formula & symmetry & system & functional & remark & result & expt. \\
\hline
AlB2-type B2Zr & #191 & - & GGA-PBE & - & (ρλ)_c 25.03 10⁻¹⁶ Ω m² & - \\
C6Ge2PbSi3 & #157 & - & GGA-PBEsol & - & bulk elastic modulus 186 GPa & - \\
CN4Nb5 & #87 & - & GGA-PBE & - & N(E) within ~0.2 eV of EF 0.388 states/eV per atom & - \\
HfO6RuSr2 & #87 & - & r²SCAN & - & N(E) within ~0.4 eV of EF 0.248 states/eV per atom; near-EF spin polarization -99.35 %; maximum spin magnetic moment on a single atom 1.453 Bohr magnetons & - \\
CdZnTe2 & P3m1 & (11-20) surface, 8.8 Å film & PBE0@PBE & - & calculated Eg (direct) 3.195 eV & - \\
Cl6Cs2Sn & #225 & - & HSEsol & - & calculated band gap 3.79 eV & optical gap = 4.89 eV (powder, diffuse reflectance) \\
InN2Y & #166 & neutral missing Y atom, periodic cell with 28 atoms & GGA-PBE & - & total spin moment ms of the cell 3 Bohr magnetons; maximum spin magnetic moment on a single atom 0.286 Bohr magnetons & - \\
Al4MgO8Zn & #216 & neutral interstitial O, relative to the pure elements, supercell of 28 atoms & GGA-PBE & - & formation energy 2.57 eV & - \\
akimotoite (MgO3Si) & #148 & (11-20) surface, slab thickness = 9.4 Å & GGA-PBEsol & - & IP 6.72 eV & - \\
rock-salt AgCl & Fm-3m & (110) surface, 15.4 Å film & GGA-PBEsol & - & average distance from each atom to its closest neighbor 2.663 Å; extent of the slab's atomic coordinates along the surface normal 13.61 Å; shortest interatomic distance 2.611 Å & - \\
ordered In0.5Ga0.5P & #156 & (11-20) surface, slab thickness = 8.1 Å & HSE & - & calculated Eg (direct) 2.434 eV & bulk In0.5Ga0.5P (alloy, F-43m): band gap = 1.85 eV (direct) \\
ordered Nb0.5Ta0.5C & #123 & - & PW91 & - & N(E) within ~0.4 eV of EF 0.350 states/eV per atom & - \\
AuIn2Sb2 & #13 & (001) surface, slab thickness = 5.7 Å & r²SCAN & - & calculated band gap 0.00 eV & - \\
NaYS2 & R-3m & - & r²SCAN & - & cell length a 3.973 Å; c 19.82 Å & a = 3.96 Å (X-ray diffraction) \\
TaWSi4 & Cmmm & (010) surface, 12.0 Å film & GGA-PBEsol & - & surface formation energy 2.48 J/m2 & - \\
GdKO2 & #166 & (11-20) surface, slab thickness = 7.0 Å & r²SCAN & - & magnetic moment 1.75 μB per atom & - \\
Hf2TiSe6 & C2/m & sheet, 1 layer & LDA & doubtful & N(E) within ~0.2 eV of EF 0.160 states/eV per atom & - \\
Sc2Te3 & #166 & isolated sheet, 1L & LAK & - & calculated Eg (direct) 1.409 eV & - \\
NiPt & #187 & - & GGA-PBEsol & - & cell length a 2.685 Å; c 4.183 Å; crystallographic density Dx 16.14 g/cm^3; average distance from each atom to its closest neighbor 2.603 Å; shortest interatomic distance 2.603 Å & - \\
alpha-quartz O2Si & #152 & - & MACE-MPA-0 (machine-learned potential) & - & volume per atom 13.4 Å³ per atom & volume = 12.55 Å³/atom (diffraction) \\
InLa2Ni2 & #127 & (100) surface, slab thickness = 3.8 Å & GGA-PBE & - & work function φ 2.32 eV & - \\
CoNiSi4 & #123 & Mn replacing Ni, 1 of 4 replaced & GGA-PBE & - & N(E) within ~0.4 eV of EF 0.342 states/eV per atom; near-EF spin polarization -5.29 %; total spin moment ms of the cell 0.426 Bohr magnetons; maximum spin magnetic moment on a single atom 0.348 Bohr magnetons & - \\
GeS4Sc2 & #119 & (100) surface, slab thickness = 7.8 Å & GGA-PBEsol & - & electron affinity 4.10 eV & - \\
galena (PbS) & Fm-3m & neutral S-on-Pb antisite, 32-atom cell, S-rich & MACE-MPA-0 (machine-learned potential) & - & formation energy 1.56 eV & - \\